Simulation summary

| Crystal | Symmetry | System | Method | Remark | Result | experimental value |
|---|---|---|---|---|---|---|
| Ni3Pt | Pm-3m | on the lattice of Ni3Fe | SCAN | - | D(E) averaged from about 0.2 eV below to about 0.2 eV above EF 1.167 states/eV per atom; spin polarization P close to the Fermi level -66.78 %; largest single-site spin moment (m_max) 0.780 Bohr magnetons | - |
| cubic intermetallic LuGa3 | Pm-3m | - | optB88-vdW | - | cell volume per atom 18.7 A^3/atom | volume = 18.11 Å³/atom (diffraction) |
| Mg2Zn3S3Se2 | R3m | - | PET-MAD-S 1.6 (machine-learned potential) | - | formation enthalpy -1.18 eV/atom | - |
| orthorhombic intermetallic Ta2Ru3Al3 | Pmmm | - | PBE | - | calculated density 10.19 g/cc; mean nearest-neighbour (NN) spacing 2.664 Å; lattice parameter a 3.097 Å; lattice constant b 4.385 Å; cell length c 8.950 Å; mean distance d_avg of the 12 nearest atoms from the Al site 2.843 Å | - |
| SrLaCuO4 | Cmcm | - | PBEsol | - | D(E) averaged from about 0.4 eV below to about 0.4 eV above EF 0.252 states/eV per atom; relative energy vs. I4mm ordering 3.700 meV atom⁻¹ | - |
| hexagonal niobium tungsten carbide (NbW4C5) | P-6m2 | - | PBEsol | - | lattice parameter a 2.921 Å; cell length c 14.20 Å; calculated density 14.06 g/cc; mean nearest-neighbour (NN) spacing 2.189 Å | - |
| cubic intermetallic YScAuGa | F-43m | - | PET-OMat-S (machine-learned potential) | - | cell volume per atom 21.6 A^3/atom | - |
| Nb2TiVO8 | Cm | - | LDA | doubtful: it includes the strain energy of another functional's geometry | formation enthalpy -2.89 eV/atom | - |
| monoclinic tungsten nitride (WN) | C2/m | - | revPBE | doubtful: it includes the strain energy of another functional's geometry | E − E(P63mc) 71.13 meV atom⁻¹ | - |
| rhombohedral cesium mercury cadmium telluride (Cs4HgCdTe2) | R-3m | - | HSE06@PBE | - | calculated smallest valence-to-conduction band gap at the same k-point 2.365 eV | - |
| monoclinic Cu2BiSbS4 | P2_1/m | - | AM05 | - | calculated energy gap 0.42 eV | - |
| orthorhombic molybdenum vanadium sulfide (Mo3VS8) | Imm2 | - | r2SCAN | - | D(E) averaged from about 0.4 eV below to about 0.4 eV above EF 0.226 states/eV per atom | - |
| tetragonal Zr2GeSiO8 | I-4 | -1.5% biaxial strain in the (110) plane | HSE06@PBE | - | calculated energy gap 6.05 eV | - |
| monoclinic gallium aluminum oxide (Ga3AlO6) | Cm | -2.4% uniaxial strain along [010] | GFN1-xTB (tight binding) | - | cell volume per atom 11.0 A^3/atom | - |
| orthorhombic tungsten titanium germanide (WTiGe2) | Pmm2 | - | r2SCAN | - | maximum distance from W to its first-shell neighbors 3.129 Å | - |
| ScAu2MnO4 | P-3m1 | - | r2SCAN | - | D(E) averaged from about 0.2 eV below to about 0.2 eV above EF 0.216 states/eV per atom; spin polarization P close to the Fermi level 99.70 %; largest single-site spin moment (m_max) 3.943 Bohr magnetons | - |
| InGaSSe | - | two-dimensional crystal, -0.5% biaxial strain in its plane | PBE | - | hole effective mass (harmonic mean over directions) 0.294 m_0; ΔE vs. the undeformed cell 0.548 meV atom⁻¹; mean normal membrane stress (tension positive) -0.391 N/m | - |
| orthorhombic indium scandium nitride (InSc3N4) | Pmm2 | - | PBE | - | hole effective mass (harmonic mean over directions) 0.415 m_0 | - |
| tetragonal Zr4CAs4 | I4/mmm | +3% biaxial strain in the (001) plane | PBEsol | - | ΔE vs. the undeformed cell 18.33 meV atom⁻¹; mean in-plane stress (negative in compression) 3.870 GPa | - |
| cubic Na4Br3Cl | Pm-3m | - | PBEsol | - | average electron effective mass 0.32 m_0 | - |
| tungsten sulfide (WS2) | - | two-dimensional crystal, +1.6% biaxial strain in its plane | WC | - | ΔE vs. the undeformed cell 8.015 meV atom⁻¹; mean normal membrane stress (tension positive) 2.700 N/m | - |
| rhombohedral indium gallium aluminum nitride (In2Ga2AlN5) | R3m | +2% uniaxial strain along [11-20] | LDA | - | average strain perpendicular to the loading direction -0.483 % | - |
| trigonal Sn2S3Se | P3m1 | at 1 GPa | PBE+D3(BJ) | doubtful | low-frequency dielectric constant 17.2 | - |
| trigonal cadmium mercury sulfide (CdHgS2) | P3m1 | +2% uniaxial strain along [0001] | PBEsol | - | lowest q = 0 optical phonon frequency ν_opt (minus sign if imaginary) 33.64 cm⁻¹ | - |